{"formula": "beta-lithium aluminide", "experiment": "a = 6.37 Å (δ, cubic)", "xc": "r2SCAN+D4", "cell parameter a [Å]": 6.323}
{"formula": "alpha-NbO2", "sg": "I41/a", "experiment": "longitudinal speed of sound = 7.877 km/s (tetragonal, 298 K, Hill average from single-crystal constants, ultrasonic pulse), transverse speed of sound = 4.069 km/s (tetragonal, 298 K, Hill average from single-crystal constants, ultrasonic pulse), Debye temperature = 597 K (from elastic constants, from low-temperature ultrasonic elastic constants)", "xc": "BLYP", "vL [km s⁻¹]": 7.40, "transverse speed of sound [km s⁻¹]": 3.82, "Debye temperature [K]": 550}